Calculated properties

compound, space group, case, functional, remark, result, experiment
ordered Sn0.5Ge0.5Bi2Se4, -, isolated sheet, HSE06+D3(BJ), -, theoretical smallest direct gap 0.517 eV, -
rock-salt sodium chloride, -, -1.5% uniaxial strain along [111], GGA-PBEsol, -, static dielectric constant 5.8, unstrained NaCl (Fm-3m): static permittivity 5.9
nickel(II) sulfide, Fm-3m, "+1% biaxial strain in the (001) plane, other dimensions held", GGA-PBEsol, -, "density of states at the Fermi level 0.668 states/eV per atom; mean Fermi velocity 6.826 10⁵ m/s; energy relative to the unstrained cell 2.563 meV/atom; mean in-plane stress, positive in tension 3.621 GPa", -
SnZrNb2S8, P3m1, +1.6% biaxial strain in the (0001) plane, PBE+D3(BJ), -, lattice constant a 3.550 Å; lattice constant c 22.78 Å; density 4.356 g/cm³; mean distance to the nearest neighbour 2.529 Å; shortest distance from Zr to its first shell of neighbours 2.540 Å; longest distance from Zr to its first shell of neighbours 2.541 Å, -
Sc2Se2Te, -, "isolated sheet, +1.2% biaxial strain in its plane", PBE+SOC, -, lowest optical phonon at the zone centre (negative if imaginary) 54.86 cm⁻¹, -
Bi2RuFeO6, R3, -3% biaxial strain in the (0001) plane, GGA-PBE, doubtful, density of states within about 0.2 eV of the Fermi level 0.670 states/eV per atom; spin polarisation near the Fermi level 37.79 %, -
TiRuO4, P-421m, -, SevenNet-0 (machine-learned potential), -, lowest optical phonon at the zone centre (negative if imaginary) 102.5 cm⁻¹, -
Cs2SnSe3, C2/m, -, r2SCAN meta-GGA, -, volume 41.3 Å³/atom, volume 41.20 Å³/atom (diffraction)